{"compound": "germanium monoselenide", "system": "freestanding sheet", "method": "GGA-PBE", "ionization potential [eV]": 4.51}
{"compound": "ZrSiO4", "space_group": "F-43m", "method": "GGA-PBEsol", "static dielectric constant": 4.2, "experiment": "ZrSiO4 (zircon, I41/amd): static permittivity 12 (293 K)"}
{"compound": "As₂Cu₄Sr", "space_group": "R3̄m", "system": "(0001)-plane biaxial strain: -1%", "method": "MACE-MPA-0 (machine-learned potential)", "volume [Å³/atom]": 17.0, "experiment": "unstrained As2Cu4Sr (R-3m): volume 17.08 Å³/atom (diffraction)"}
{"compound": "ordered Ge₀.₅Si₀.₅O₂", "space_group": "Cmmm", "system": "-1.6% uniaxial deformation along [100]", "method": "GW (G0W0@PBE)", "theoretical smallest direct gap [eV]": 5.667}
{"compound": "zinc(II) sulfide", "space_group": "P6₃/mmc", "method": "PBE+D3(BJ)", "remark": "doubtful: it includes the strain energy of another functional's geometry", "energy relative to the P63mc (form 1) structure [meV/atom]": 275.7}
{"compound": "Sb₂Se₂Te", "system": "freestanding sheet", "method": "LDA", "electron effective mass [m_e]": 0.10}
{"compound": "La₂O₂Sb", "space_group": "I4/mmm", "method": "GGA-PBEsol", "volume [Å³/atom]": 22.2}
{"compound": "As₃B₅GaN₃", "space_group": "Cm", "method": "PET-OMAD-S (machine-learned potential)", "volume [Å³/atom]": 10.5}
{"compound": "MnNiSe₂", "space_group": "R3̄m", "method": "MACE-MPA-0 (machine-learned potential)", "volume [Å³/atom]": 17.8}
{"compound": "O₈TaV₃", "space_group": "Cmmm", "system": "(100)-plane biaxial strain: +1.6%", "method": "GGA-PBEsol", "magnetic moment [μB/atom]": 0.33}
{"compound": "ZrSn3S8", "system": "sheet, -0.75% uniaxial strain in its plane, at right angles to a shortest lattice vector", "method": "GGA-PBE", "electron effective mass [m_e]": 0.36}
{"compound": "rhombohedral barium titanium oxide", "system": "(0001) biaxial strain, ε_∥ = +1.6%, ε_⊥ = 0", "method": "GLLB-SC", "theoretical smallest direct gap [eV]": 5.137, "experiment": "unstrained BaTiO3 (tetragonal, P4mm): smallest direct gap 3.05 eV (single crystal, 298 K, from k^2 extrapolation, optical absorption edge)"}
{"compound": "Lu2MnGeTe5", "space_group": "P3m1", "method": "GGA-PBEsol", "largest spin moment on one atom [μB]": 4.505}
{"compound": "AlAuNi₆", "space_group": "P4/mmm", "method": "PET-OMat-S (machine-learned potential)", "remark": "without LO-TO splitting", "highest zone-center phonon [cm-1]": 328}
{"compound": "scandium(III) chloride", "system": "freestanding sheet", "method": "GGA-PBE", "theoretical band gap [eV]": 3.92}
{"compound": "spinel cobalt rhodite", "method": "GGA-PBEsol", "density [g/cm³]": 7.268, "mean distance to the nearest neighbour [Å]": 1.971, "lattice constant a [Å]": 8.438, "mean distance from the Co site to its 4 nearest neighbours [Å]": 1.941, "experiment": "a = 8.495 Å (powder, diffraction)"}
{"compound": "Co₇Mo₃W₃", "space_group": "R3m", "method": "GGA-PBE", "remark": "doubtful: it includes the strain energy of another functional's geometry", "formation energy [eV/atom]": -0.02}
{"compound": "ordered W₀.₅Mo₀.₅Se₂", "space_group": "P6̄m2", "method": "LDA", "electron effective mass [m_e]": 0.47}
{"compound": "InLiSe", "space_group": "P4/mmm", "method": "GGA-PBE", "density of states within about 0.2 eV of the Fermi level [states/eV per atom]": 0.337, "mean Fermi velocity [10⁵ m/s]": 7.167}
{"compound": "GaInSeTe", "space_group": "P6̄m2", "system": "+1.2% uniaxial deformation along [112̄0]", "method": "PBE+D3", "volume [Å³/atom]": 31.1}
{"compound": "ordered MnSi₀.₂₅Ge₀.₇₅", "space_group": "R3", "system": "(112̄0)-plane biaxial strain: +3%", "method": "GGA-PBE", "lattice constant c [Å]": 8.333, "density [g/cm³]": 7.130, "mean distance to the nearest neighbour [Å]": 2.415, "shortest distance from Ge to its first shell of neighbours [Å]": 2.403, "longest distance from Ge to its first shell of neighbours [Å]": 3.018, "strain normal to the (11-20) plane [%]": -2.035}
{"compound": "δ′-dititanium nitride", "system": "(100)-plane biaxial strain: -1%", "method": "GGA-PBEsol", "volume [Å³/atom]": 12.2, "experiment": "unstrained Ti2N (I41/amd): volume 12.58 Å³/atom (diffraction)"}
{"compound": "BP", "space_group": "P-6m2", "method": "r2SCAN+rVV10", "shear modulus (Hill average) [GPa]": 46.92, "Young's modulus (Hill average) [GPa]": 115.4, "energy relative to the P63/mmc structure [meV/atom]": 4.42, "Poisson's ratio (Hill average)": 0.230, "experiment": "BP (F-43m): shear modulus 136 GPa, Young's modulus 324 GPa, Poisson's ratio 0.19"}
{"compound": "Cl₄MoN₄Ta₄", "space_group": "P3m1", "method": "rev-vdW-DF2", "density of states within about 0.4 eV of the Fermi level [states/eV per atom]": 0.480}